Calculated properties

Q: What does LDA give for matlockite PbFCl (space group P4/nmm, no. 129)?
A: The V/N is 19 Å3/atom.
In the lab, PbFCl (P4/nmm) shows a volume of 20.32 Å³/atom (diffraction).

Task: estimate the rSCAN result for a neutral vacancy on the arsenic sublattice (site 4 of 4) in ordered Ga0.75Al0.25As (space group P3m1, no. 156) (32-atom cell, chemical potentials of the pure elements) (remark: doubtful: it includes the strain energy of another functional's geometry).
Answer: defect formation enthalpy ΔHf 3.5 eV

Q: What does PBEsol give for hcp lead (0001) (space group P63/mmc, no. 194) (slab thickness = 17.9 Å)?
A: The E_surf is 0.4 J m⁻².
In the lab, Pb (Fm-3m) shows a mean surface energy of 0.61 J/m².

Q: What does PBE give for the (010) surface of TaNbAsP (space group Imm2) (5.1 Å film)?
A: The electron work function is 4.5 eV.

Q: What does PBEsol give for a neutral magnesium-on-tin antisite in C15b MgCu4Sn (24 atoms/cell)?
A: The N(E) within ~0.4 eV of EF is 0.328 states/eV per atom.

Q: What does PBE give for the (110) surface of TaWMo2 (space group Fm-3m) (9.1 Å film)?
A: The E_surf is 2.9 J m⁻².

Task: estimate the PBEsol result for body-centered cubic gold (1 1 0) (slab thickness = 11.5 Å).
Answer: electron work function 5.2 eV
Experimentally, Au (fcc, Fm-3m) has a work function of 5.2 eV (single crystal, (110) face).

Q: What does PBE give for gold substituting for cobalt in TaCo2 (space group Fd-3m, no. 227) (1 of 16 replaced) (remark: doubtful: it includes the strain energy of another functional's geometry)?
A: The substitutional energy is 1.4 eV.

Task: estimate the optB86b-vdW result for neutral interstitial iodine in sodium iodide (space group Fm-3m, no. 225) (32 atoms/cell).
Answer: calculated largest energy gap near the Fermi level 2.135 eV and calculated energy gap between occupied and unoccupied states 0.362 eV
In experiments on undoped NaI (Fm-3m), the band gap is 5.8 eV.

Task: estimate the PBE result for the (001) surface of B20 CoSi (space group P213) (6.7 Å film).
Answer: electron work function 4.6 eV
Experiment gives CoSi (P213) a work function of 4.87 eV (polycrystal).

Q: What does r²SCAN give for ordered Cd0.5Zn0.5O (11-20) (space group P3m1, no. 156) (slab thickness = 16.8 Å)?
A: The E_surf is 0.8 J m⁻².

Q: What does PBE give for a sheet of 1T-HfSe2 (space group P-3m1) (1 layer)?
A: The EA is 5.0 eV.

Task: estimate the PBE result for tin diselenide (space group Fd-3m, no. 227).
Answer: calculated band gap 0.4 eV
As measured, SnSe2 (trigonal, P-3m1) has a band gap of 0.97 eV.

Task: estimate the PBEsol result for nitrogen substituting for oxygen (next to 1 Ge and 2 Si) in ordered Ge0.5Si0.5O2 (space group Cmmm, no. 65) (6.25% N-doped, +1% (001) epitaxial strain ({001} in tetragonal indexing)).
Answer: net magnetic moment of the simulation cell (spin only) 1 Bohr magnetons

Q: What does PBEsol give for LiMg2Sn (0 1 0) (space group Cm, no. 8) (slab thickness = 6.7 Å)?
A: The N(E) within ~0.2 eV of EF is 0.314 states/eV per atom.

Q: What does r2SCAN+rVV10 give for antimony substituting for germanium in tetragonal germanium dioxide (1 of 8 replaced) (remark: doubtful: it includes the strain energy of another functional's geometry)?
A: The substitutional energy is 2.7 eV.

Task: estimate the PBEsol result for Ge3C (11-20) (space group P-6m2, no. 187) (slab thickness = 9.0 Å).
Answer: E_surf 0.0 J m⁻²

Task: estimate the PBEsol result for fluorine substituting for carbon (4-fold site) in a sheet of Pb3SiC2 (1 of 8 replaced) (remark: doubtful).
Answer: electron work function 4.6 eV

Task: estimate the LDA result for a two-dimensional structure of TaPtS3Se (space group Pm, no. 6) (number of layers: 1).
Answer: E_form -0.7 eV/atom

Task: estimate the HSE06 result for the (001) surface of LiCu2F5 (space group Cmcm) (4.9 Å film).
Answer: net spin moment 0.2 μ_B/atom

Task: estimate the PBE result for IrCo (11-20) (space group R-3m, no. 166) (slab thickness = 6.5 Å).
Answer: calculated band gap 0.0 eV

Q: What does HSE06 give for lithium hexafluorostannate (space group P-31m, no. 162)?
A: The calculated direct band gap is 7.778 eV.

Q: What does LDA give for Li substituting for Ba in cubic BaZrO3 (space group Pm-3m) (1 in 7)?
A: The cell parameter a is 4.154 angstrom and the ΔV_atom/V_atom is -0.458 %.

Task: estimate the RPBE result for FeB-type hafnium monosilicide (1 0 0) (space group Pnma, no. 62) (slab thickness = 13.8 Å).
Answer: electron work function 2.2 eV

Q: What does SCAN give for a two-dimensional structure of ZrSSe (space group P3m1, no. 156) (number of layers: 1) (remark: doubtful)?
A: The EA is 5.1 eV.

Q: What does PBEsol give for BaSrBiCl (space group P4/mmm, no. 123)?
A: The calculated energy gap between occupied and unoccupied states is 0.000 eV.

Task: estimate the LDA result for the (100) surface of beta-Ga2O3 (space group C2/m) (17.7 Å film).
Answer: average distance from each atom to its closest neighbor 1.851 angstrom, z_max − z_min of the slab's atomic positions 15.85 angstrom and minimum distance between any two atoms 1.815 angstrom

Q: What does LDA (VWN) give for cassiterite (tin dioxide)?
A: The calculated direct band gap is 0.857 eV.
Experimentally, it has a band gap of 3.5 eV (n-type electrode).

Task: estimate the PBE+D3(BJ) result for a two-dimensional structure of CdSn3O4 (space group Amm2, no. 38) (2-layer-thick film) (remark: doubtful).
Answer: ionisation energy 4.9 eV

Task: estimate the rev-vdW-DF2 result for palladium diantimonide (space group Pa-3, no. 205).
Answer: N(E) within ~0.4 eV of EF 0.321 states/eV per atom

Q: What does B3LYP give for tantalum substituting for zirconium in t-zirconia (12.5% Ta substitution)?
A: The calculated largest energy gap near the Fermi level is 4.206 eV, the calculated energy gap between occupied and unoccupied states is 1.240 eV, the net magnetic moment of the simulation cell (spin only) is 0.988 Bohr magnetons and the highest spin magnetic moment among all atomic sites is 0.715 Bohr magnetons.
In experiments on undoped ZrO2 (tetragonal, P42/nmc), the band gap is 5.8 eV.

Q: What does PBE give for ordered Ga0.5In0.5As0.5Sb0.5 (11-20) (space group R3m, no. 160) (slab thickness = 8.8 Å)?
A: The EA is 4.0 eV.